DFT results

compound, symmetry, case, method, remark, result, experimental value
Co5 Ga2 Mn1, R-3m, -, r2SCAN meta-GGA, -, largest atom-resolved magnetic moment 3.23 μB; magnetization 1.29 T; Fermi-level spin polarization magnitude 21 %; energy by which FM order is favored over the best competing order 96 meV per magnetic atom, -
Ag4 Cd1 Ge2 S7, Cc, "face: (0 1 0), atoms: as cut", a search for surface states (r²SCAN+rVV10), -, theoretical total in-gap energy width of surface states 0.17 eV; theoretical extent of occupied surface states into the band gap 0.02 eV; theoretical in-gap extent of unoccupied surface states below the bulk CBM 0.15 eV, -
Pt2Ge3, Pnma, interstitial S, r2SCAN meta-GGA, with the framework broken, binding energy (BE) of one additional S atom -1.31 eV, -
Co3 Er2 Si5, C2/c, -, r2SCAN meta-GGA, -, K0 153 GPa, -
Ba3ZnTa2O9, P-3m1, -, r2SCAN meta-GGA, -, area fraction of {0001} facets in the Wulff shape 5 %, -
B3 magnesium telluride, -, -, r2SCAN meta-GGA, -, density 3.73 g/cm3; energy above the lowest-energy combination of other phases -525 meV atom⁻¹; cohesive energy Ec 3.05 eV/atom, "MgTe (phase not stated): cohesive energy = 2.86 eV per atom (heats of formation); MgTe (wurtzite, P63mc): density = 3.85 g/cm³"
Ca4Zr3TiO12, P-1, -, r2SCAN meta-GGA, -, electron self-trapping energy 0.43 eV; electron polaron level below the CBM 1.28 eV; EST (electron localised on a metal or metalloid) 0.43 eV, -
Pd3 Pt4 Zn1, C2/m, -, r2SCAN meta-GGA, -, volume per atom 14.9 Å^3/atom, -
Se8 V5, C2/m, -, r²SCAN+rVV10, -, net magnetization 0.00 Bohr magnetons per atom, -
Mg3Ga2O6, I4/mmm, -, r2SCAN meta-GGA, -, density 4.34 g/cm3; energy above the lowest-energy combination of other phases 458 meV atom⁻¹; cohesive energy Ec 4.68 eV/atom, -
O12 Sb4 Ti3, Ccc2, -, "derived from HSE06, and from the study of self-trapping (r²SCAN, with the carrier's self-interaction removed), with any spin-orbit correction", -, theoretical band gap (including any spin-orbit correction) minus the self-trapped electron level depth 1.95 eV, -
wolframite indium orthotantalate, P2/c, "gap: G0W0, wavelength: 589, thickness: 500", r²SCAN with independent particles and G0W0's gap, -, polarization anisotropy of the absorption onset 0.13 eV; absorption coefficient at 589 nm 0.00 per μm; maximum theoretical power conversion efficiency (PCE) of a solar absorber layer 500 nm thick 0.0 %; ion-clamped dielectric constant within the independent-particle approximation (IPA) 4.10; Vd 41.1, -
C1 Si7, P-43m, -, B3LYP, -, theoretical E_gap 0.75 eV, -
LiBC, P63/mmc, -, "the study of doping limits (r²SCAN, against HSE06's band edges)", -, n-type dopability limit below the conduction-band minimum (CBM) -1.00 eV; p-type pinning level E_pin − E_VBM -0.62 eV, -
ordered Ba0.875Sr0.125GeO3, P1, -, HSE06 hybrid DFT, -, bandgap calculated with spin–orbit coupling (SOC) 5.45 eV; density 4.93 g/cm3; energy above the lowest-energy combination of other phases 29 meV atom⁻¹, -
HfZrP, Pnnm, (100) surface, r2SCAN meta-GGA, "on (100), next to Hf and Zr", "EFS(H2 dissociation, adjacent fragments, r²SCAN) -2.27 eV", -
CaAl2Si2-type BaCd2As2, P-3m1, -, r2SCAN meta-GGA, -, theoretical E_gap 0.71 eV, "band gap = 0.73 eV (powder, photoluminescence)"
Ag1 In1 Mg2 Te4, I-42m, -, r2SCAN meta-GGA, -, K0 39 GPa, -
Ba16 O32 Y1 Zr7, P4/mmm, -, r²SCAN0, -, theoretical E_gap 1.80 eV, -
Hf2 Sb1 Sc1 (010) surface, Cmcm, -, r2SCAN meta-GGA, "on (010), with the saddle 0.04 eV below the gas", DFT-r2SCAN reaction barrier for H2O dissociation starting from the free molecule and clean surface 0.00 eV, -
Sc2NiIn2Sn4, Cmmm, "(130) surface, no spin", r²SCAN+rVV10, -, surface energy γ 1.05 J/m2, -
Pt3 Zr5, P63/mcm, -, r2SCAN meta-GGA, -, formation energy -0.90 eV/atom, -
CaAg2Au, I4/mmm, -, r2SCAN meta-GGA, -, density 9.46 g/cm3; energy above the lowest-energy combination of other phases 91 meV atom⁻¹; cohesive energy Ec 3.15 eV/atom; Fermi-level density of states 0.39 per eV per atom, -
Li2 N2 Sn1, P-3m1, -, r2SCAN meta-GGA, -, density 5.34 g/cm3; energy above the lowest-energy combination of other phases -65 meV atom⁻¹; cohesive energy Ec 3.57 eV/atom, -
Cd1 Cu1 Ga1 S3, I-42d, -, r2SCAN meta-GGA, -, shallow-donor binding energy in the hydrogenic effective-mass approximation 22.5 meV; effective Bohr radius of a hydrogenic donor 32.3 Å; static permittivity εs in the screened Coulomb potential of a point charge 9.9, -
ordered Hg0.8Zn0.2Se, R3m, -, r²SCANh, -, density 7.51 g/cm3; energy above the lowest-energy combination of other phases 20 meV atom⁻¹, -
Ca2 Ge3 O8, C2/m, face: (1 0 0), DFT (PBEsol), -, mean surface energy of the equilibrium morphology 0.90 J/m2; fractional area of the dominant set of symmetry-equivalent faces on the Wulff polyhedron 41 %; Wulff shape flatness 1.122; elongation ratio of the Wulff shape 1.19; equilibrium morphology sphericity 0.92; formation energy E_f of 5 nm NPs -2.182 eV/atom, -
LaY, P63/mmc, -, r2SCAN meta-GGA, -, largest atom-resolved magnetic moment 0.35 μB; magnetization 0.00 T; Fermi-level spin polarization magnitude 0.00 %; energy by which FM order is favored over the best competing order -9 meV per magnetic atom, -
Ba11 Sb10, Immm, -, r²SCAN+rVV10, -, formation energy -1.26 eV/atom, -
ordered In0.75Ga0.25Sb, I-42m, -, r²SCAN+rVV10, -, modulus of rigidity (G) 25 GPa; tensile modulus 64 GPa, -
ordered AgIn0.5Ga0.5Te2, I-4, -, r2SCAN meta-GGA, -, density 5.84 g/cm3; energy above the lowest-energy combination of other phases 1 meV atom⁻¹; cohesive energy Ec 2.86 eV/atom, -
Ba16RhZr3Ti12O48, R3m, -, r2SCAN meta-GGA, -, formation energy -3.34 eV/atom, -